r2SCAN+D3(BJ)-ATM run on In5PAs4 (space group I-4), -2% biaxial strain in the (001) plane finished: energy relative to the unstrained cell = 5.927 meV/atom, mean in-plane stress, positive in tension = -1.757 GPa
DFT-r2SCAN run on PbSnSTe (space group Pmm2), -3% (001) biaxial strain (remark: doubtful) finished: energy relative to the unstrained cell = 15.20 meV/atom
DFT-PBE run on CsTlFBr (space group P4mm) finished: density = 4.779 g/cm³, mean distance to the nearest neighbour = 2.884 Å, lattice constant a = 4.539 Å, lattice constant c = 7.357 Å, mean distance from the F site to its first shell of neighbours = 2.501 Å
DFT-PBE run on MoCo2 (space group Fd-3m) finished: net moment = 0.59 μB per atom
DFT (LDA) run on Al3InSb4 (space group Pm-3m) finished: density of states within about 0.2 eV of the Fermi level = 0.574 states/eV per atom
SevenNet-0 (machine-learned potential) run on InAl3O6 (space group Cm) finished: shear modulus (Hill average) = 67.32 GPa, Young's modulus (Hill average) = 176.3 GPa, Poisson's ratio (Hill average) = 0.310, longitudinal speed of sound in a polycrystal = 7.402 km/s, transverse speed of sound in a polycrystal = 3.887 km/s, elastic Debye temperature = 584.2 K
PBE+D3(BJ) run on Au2AgIn2 (space group P3m1) (remark: doubtful) finished: density of states within about 0.2 eV of the Fermi level = 0.332 states/eV per atom
DFT (LDA) run on LaSi6 (space group Cmcm) finished: theoretical band gap = 0.00 eV
PBE+D3(BJ) run on WMoSe4 (space group Pmma), +1% (001) biaxial strain finished: longest distance from Mo to its first shell of neighbours = 2.535 Å, strain normal to the (001) plane = -0.262 %
LDA (VWN) run on ZrZn3 (space group P63/mmc) finished: theoretical band gap = 0.00 eV
HSE06@PBE run on CaMg2As2 (space group P-3m1) finished: theoretical band gap = 1.94 eV
HSE06@PBE run on cubic perovskite CaSnO3 (space group Pm-3m) finished: theoretical band gap = 3.06 eV [lab value: CaSnO3 (Pnma): optical gap 4.44 eV (at an unstated temperature)]
non-SCC DFTB (tight binding) run on SiO2 (space group P6222), +1% biaxial strain in the (10-10) plane finished: energy relative to the unstrained cell = 1.752 meV/atom, mean in-plane stress, positive in tension = 2.155 GPa
DFT-PBE run on BaPbO3 (space group Imma), -1% uniaxial strain along [100] (remark: doubtful: the gap is so narrow that the bands may be inverted) finished: mean electron mass = 0.68 electron masses
DFT-r2SCAN run on simple cubic elemental selenium, under 4.5 GPa pressure finished: density of states within about 0.2 eV of the Fermi level = 0.429 states/eV per atom, mean Fermi velocity = 17.39 10⁵ m/s
DFT-PBEsol run on C14 HfCr2 finished: energy of formation = -0.09 eV per atom
DFT-PBE run on Cd2As3I (space group C2/c) finished: volume = 28.1 Å³ per atom [lab value: volume 26.35 Å³/atom (diffraction)]
DFT (LDA) run on HfZr2TiO8 (space group C222), -3% biaxial strain parallel to (001), zero out-of-plane strain finished: energy relative to the unstrained cell = 33.14 meV/atom, mean in-plane stress, positive in tension = -13.80 GPa
DFT-PBE run on ScAuGa (space group P63mc), -1.6% biaxial strain in the (0001) plane finished: volume = 18.4 Å³ per atom
DFT-HSE06 run on HgZnSSe (space group P3m1), -0.8% (0001) biaxial strain finished: theoretical smallest direct gap = 0.796 eV
DFT-PBE run on MgZnSSe (space group P3m1), using the CdZnSSe cell parameters finished: hole mass (harmonic mean over directions) = 0.452 m_e
PET-MAD-S 1.6 (machine-learned potential) run on cubic double perovskite Sr2ZnMoO6, under 2.5 GPa pressure finished: lowest optical phonon at the zone centre (negative if imaginary) = -138.0 cm⁻¹
DFT-PBE run on SrAl4 (space group I4/mmm), -1.5% uniaxial strain along [001] finished: theoretical band gap = 0.00 eV
DFT (LDA) run on tungstenite (tungsten(IV) sulfide) (space group P63/mmc) finished: theoretical band gap = 0.82 eV [lab value: band gap 1.35 eV (2H, single crystal, 300 K, indirect, optical absorption)]
DFT-PBEsol run on Pb2TiRuO6 (space group I4/m) finished: volume = 12.1 Å³ per atom
WC run on La2FeScO6 (space group R-3), +3% strain along [0001], no Poisson relaxation finished: net moment = 0.50 μB per atom
DFT-r2SCAN run on ZnHgH3F (space group Amm2) finished: mean electron mass = 0.36 electron masses
PBEsol+D3 run on CdZnSeTe (space group Pm), +1% (001) biaxial strain finished: mean electron mass = 0.07 electron masses
rVV10 run on GaAlPSb (space group P3m1) finished: density = 4.006 g/cm³, mean distance to the nearest neighbour = 2.483 Å, lattice constant a = 4.163 Å, lattice constant c = 6.890 Å, mean distance from the P site to its 4 nearest neighbours = 2.484 Å
DFT-PBEsol run on BaCa2Ti3O9 (space group Cmmm), +0.5% (100) biaxial strain finished: lattice constant a = 5.502 Å, lattice constant b = 16.56 Å, lattice constant c = 3.912 Å, density = 4.705 g/cm³, mean distance to the nearest neighbour = 2.090 Å, shortest distance from Ti to its first shell of neighbours = 1.923 Å
DFT-PBE run on WC-type niobium(III) nitride (remark: doubtful: it includes the strain energy of another functional's geometry) finished: energy relative to the rocksalt structure = -174.8 meV/atom
MACE-MPA-0 (machine-learned potential) run on Li2BiSbO6 (space group P4/m) finished: bulk modulus = 124 GPa